DFT results

hybrid DFT (HSE06) run on C15 TaV2 (Fd-3m) finished: Poisson's ratio (Hill average) = 0.476, longitudinal speed of sound in a polycrystal = 4.695 km/s, transverse speed of sound in a polycrystal = 0.995 km/s, elastic Debye temperature = 138.1 K; vs experiment: Poisson's ratio = 0.375 (300 K, resonant ultrasound spectroscopy), Debye temperature = 295 K (polycrystal, from elastic constants, resonant ultrasound spectroscopy)
DFT (r2SCAN) run on FeNb2 (I4/mmm) finished: Poisson's ratio (Hill average) = 0.356, longitudinal speed of sound in a polycrystal = 5.404 km/s, transverse speed of sound in a polycrystal = 2.557 km/s, elastic Debye temperature = 339.7 K
DFT (r2SCAN) run on rock-salt CaO finished: Poisson's ratio (Hill average) = 0.216, longitudinal speed of sound in a polycrystal = 8.226 km/s, transverse speed of sound in a polycrystal = 4.952 km/s, elastic Debye temperature = 678.0 K; vs experiment: Poisson's ratio = 0.212 (rock salt, 298 K, Hill average of single-crystal constants, ultrasonic pulse), longitudinal speed of sound = 7.933 km/s (rock salt, 273 K, Hill average of single-crystal constants, ultrasonic pulse), transverse speed of sound = 4.88 km/s (rock salt, polycrystal), Debye temperature = 671 K (300 K, from elastic constants)
vdW-DF-cx run on rock-salt ScN (Fm-3m) finished: Poisson's ratio (Hill average) = 0.184, longitudinal speed of sound in a polycrystal = 9.947 km/s, transverse speed of sound in a polycrystal = 6.188 km/s, elastic Debye temperature = 906.3 K; vs experiment: Debye temperature = 721 K
DFT (PBEsol) run on NiCoPt4 (P4/mmm), superlattice, 1/1 stacking finished: Poisson's ratio (Hill average) = 0.319, longitudinal speed of sound in a polycrystal = 4.737 km/s, transverse speed of sound in a polycrystal = 2.444 km/s, elastic Debye temperature = 341.1 K
MACE-MPA-0 (machine-learned potential) run on Cr4TaHf (F-43m) finished: Poisson's ratio (Hill average) = 0.343, longitudinal speed of sound in a polycrystal = 5.271 km/s, transverse speed of sound in a polycrystal = 2.579 km/s, elastic Debye temperature = 353.4 K
PET-OMAD-S (machine-learned potential) run on SnZn2GeAs4 (Pc), superlattice, 2/2 stacking finished: Poisson's ratio (Hill average) = 0.273, longitudinal speed of sound in a polycrystal = 4.376 km/s, transverse speed of sound in a polycrystal = 2.445 km/s, elastic Debye temperature = 281.8 K
PET-OMat-S (machine-learned potential) run on AgNi4Hf (F-43m) finished: Poisson's ratio (Hill average) = 0.292, longitudinal speed of sound in a polycrystal = 5.132 km/s, transverse speed of sound in a polycrystal = 2.783 km/s, elastic Debye temperature = 391.9 K
PET-MAD-S 1.6 (machine-learned potential) run on Pd2AgSn (Fm-3m) finished: Poisson's ratio (Hill average) = 0.414
DFT (PBEsol) run on MnRhCoAl (F-43m) finished: Poisson's ratio (Hill average) = 0.286, longitudinal speed of sound in a polycrystal = 6.523 km/s, transverse speed of sound in a polycrystal = 3.570 km/s, elastic Debye temperature = 514.0 K
DFT (r2SCAN) run on Ni4RhTi (F-43m) finished: Poisson's ratio (Hill average) = 0.295, longitudinal speed of sound in a polycrystal = 6.417 km/s, transverse speed of sound in a polycrystal = 3.459 km/s, elastic Debye temperature = 505.4 K
PET-OMat-S (machine-learned potential) run on RbBaP (F-43m) finished: Poisson's ratio (Hill average) = 0.366, longitudinal speed of sound in a polycrystal = 3.074 km/s, transverse speed of sound in a polycrystal = 1.415 km/s, elastic Debye temperature = 138.8 K
MACE-MPA-0 (machine-learned potential) run on Cu3AsSe4 (P-43m) finished: Poisson's ratio (Hill average) = 0.390, longitudinal speed of sound in a polycrystal = 3.588 km/s, transverse speed of sound in a polycrystal = 1.526 km/s, elastic Debye temperature = 182.4 K; vs experiment: Cu3AsSe4 (I-42m): longitudinal speed of sound = 3.5 km/s (298 K, ultrasound), transverse speed of sound = 2.1 km/s (298 K, ultrasound); Cu3AsSe4 (sphalerite, F-43m): Debye temperature = 169 K
DFT (PBEsol) run on InAu4La (F-43m) finished: Poisson's ratio (Hill average) = 0.402, longitudinal speed of sound in a polycrystal = 3.268 km/s, transverse speed of sound in a polycrystal = 1.321 km/s, elastic Debye temperature = 162.4 K
PET-OMAD-S (machine-learned potential) run on Li2YAg (F-43m) finished: Poisson's ratio (Hill average) = 0.435, longitudinal speed of sound in a polycrystal = 3.297 km/s, transverse speed of sound in a polycrystal = 1.118 km/s, elastic Debye temperature = 138.9 K
PET-MAD-S 1.6 (machine-learned potential) run on SrNaSb (F-43m) finished: Poisson's ratio (Hill average) = 0.265, longitudinal speed of sound in a polycrystal = 3.614 km/s, transverse speed of sound in a polycrystal = 2.043 km/s, elastic Debye temperature = 203.4 K
DFT (PBEsol) run on CaCoAuSiGe (Imm2), 1 + 1 superlattice finished: Poisson's ratio (Hill average) = 0.293, longitudinal speed of sound in a polycrystal = 4.700 km/s, transverse speed of sound in a polycrystal = 2.545 km/s, elastic Debye temperature = 328.2 K
PET-OMat-S (machine-learned potential) run on AlIrBe4 (F-43m) finished: Poisson's ratio (Hill average) = 0.168, longitudinal speed of sound in a polycrystal = 7.414 km/s, transverse speed of sound in a polycrystal = 4.682 km/s, elastic Debye temperature = 723.2 K
DFT (PBEsol) run on Ag2Zn2FeHf (Imm2), superlattice, 1/1 stacking finished: Poisson's ratio (Hill average) = 0.310, longitudinal speed of sound in a polycrystal = 4.514 km/s, transverse speed of sound in a polycrystal = 2.368 km/s, elastic Debye temperature = 315.5 K
MACE-MPA-0 (machine-learned potential) run on InGd3O (Pm-3m) finished: Poisson's ratio (Hill average) = 0.278, longitudinal speed of sound in a polycrystal = 4.128 km/s, transverse speed of sound in a polycrystal = 2.290 km/s, elastic Debye temperature = 266.4 K
EAM (force field) run on Mg3Pt (Pm-3m) finished: Poisson's ratio (Hill average) = 0.333, longitudinal speed of sound in a polycrystal = 4.019 km/s, transverse speed of sound in a polycrystal = 2.014 km/s, elastic Debye temperature = 248.0 K
PET-OMat-S (machine-learned potential) run on Cu3Hf (Pm-3m) finished: Poisson's ratio (Hill average) = 0.402, longitudinal speed of sound in a polycrystal = 3.856 km/s, transverse speed of sound in a polycrystal = 1.564 km/s, elastic Debye temperature = 215.0 K
SevenNet-l3i5 (machine-learned potential) run on NbRuBa2O6 (Fm-3m) finished: Poisson's ratio (Hill average) = 0.311, longitudinal speed of sound in a polycrystal = 6.219 km/s, transverse speed of sound in a polycrystal = 3.255 km/s, elastic Debye temperature = 450.9 K
PET-OMat-S (machine-learned potential) run on Hf6PtPd (Pm-3) finished: Poisson's ratio (Hill average) = 0.381, longitudinal speed of sound in a polycrystal = 3.448 km/s, transverse speed of sound in a polycrystal = 1.514 km/s, elastic Debye temperature = 187.8 K